Simulation summary

r²SCAN run on TlTb (space group Pm-3m, No. 221) finished: V/N = 27.0 Å^3/atom; vs measured: volume 26.58 Å³/atom (diffraction)
r²SCAN+rVV10 run on LaTlFr2I6 (space group Fm-3m, No. 225) finished: V/N = 52.9 Å^3/atom
r²SCAN run on CuIrZrMg (space group F-43m, No. 216) finished: V/N = 16.3 Å^3/atom
r²SCAN run on Mg4RuIrSi2 (space group P-6m2) finished: V/N = 16.8 Å^3/atom
r²SCAN run on Sn4CuNi (space group P4/mmm, No. 123) finished: V/N = 21.1 Å^3/atom
r²SCAN run on CdRh2Th (space group P4/mmm, No. 123) finished: V/N = 19.0 Å^3/atom
r²SCAN run on Ga13Zn3 (space group Cm, No. 8) finished: V/N = 17.6 Å^3/atom
r²SCAN run on Sc2Se (space group P-3m1, No. 164) finished: V/N = 22.7 Å^3/atom
r²SCAN+U run on CrCoLi4O6 (space group C2, No. 5) finished: V/N = 8.2 Å^3/atom
r²SCAN+rVV10 run on Cs2AgCmI6 (space group Fm-3m) finished: V/N = 43.8 Å^3/atom
r²SCAN+rVV10 run on C20H22O6 (space group C2, No. 5) finished: V/N = 8.3 Å^3/atom; vs measured: volume 8.90 Å³/atom (293 K, diffraction)
r²SCAN run on nickel arsenic sulfide (space group Pca2_1, No. 29) finished: V/N = 15.4 Å^3/atom; vs measured: NiAsS (P213): volume 15.28 Å³/atom (diffraction)
r²SCAN run on ZrNi2Sb (space group P6_3/mmc, No. 194) finished: V/N = 15.8 Å^3/atom
r²SCAN+rVV10 run on IrCs2BrCl5 (space group I4mm, No. 107) finished: V/N = 29.4 Å^3/atom
r²SCAN run on InNi9Si2 (space group P4/mmm, No. 123) finished: V/N = 11.1 Å^3/atom
r²SCAN+rVV10 run on La3P2Se (space group P-3m1, No. 164) finished: V/N = 27.8 Å^3/atom